First-principles data

Q: What does EAM (force field) give for orthorhombic Fe2PtPd3Ni2 (space group Amm2, no. 38) (+3.6% uniaxial strain along [010])?
A: The strain energy is 4.809 meV atom⁻¹ and the uniaxial stress (tension positive) is 3.424 GPa.

Q: What does MACE-MPA-0 (machine-learned potential) give for trigonal GaBAsSb (space group P3m1, no. 156)?
A: The volume is 20.2 Å^3/atom.

Task: estimate the DFT-PBE result for zinc-blende Si0.5Ge0.5 (space group F-43m, no. 216).
Answer: crystal density 3.784 g/cc, mean NN distance 2.430 angstrom, lattice parameter along the a axis 5.613 angstrom and shortest interatomic distance involving Si 2.430 angstrom

Experiment gives NiO (R-3m) a bulk modulus of 170.99 GPa (trigonal, single crystal, 296 K, isothermal, Hill average, ultrasonic pulse).
Task: estimate the DFT-PBEsol result for rhombohedral NiO (space group R-3m, no. 166).
Answer: bulk modulus B 224 GPa

Q: What does PET-MAD-S 1.6 (machine-learned potential) give for WMo3 (space group R-3m) (+1.2% uniaxial strain along [1-100])?
A: The strain energy is 1.859 meV atom⁻¹ and the uniaxial stress (tension positive) is 3.110 GPa.

Q: What does DFT-PBEsol give for Nb3V3GaGe (space group R3)?
A: The formation energy per atom is -0.24 eV per atom.

Q: What does DFT-PBE give for W2MoO9 (space group Cmmm) (+2% uniaxial strain along [100], other dimensions held)?
A: The uniaxial stress (tension positive) is 6.966 GPa.

In experiments on ZnFe2O4 (Fd-3m), the volume is 10.74 Å³/atom (diffraction).
Q: What does DFT-PBEsol give for spinel ZnFe2O4 (space group Fd-3m, no. 227) (spins alternating (001) planes)?
A: The volume is 9.5 Å^3/atom.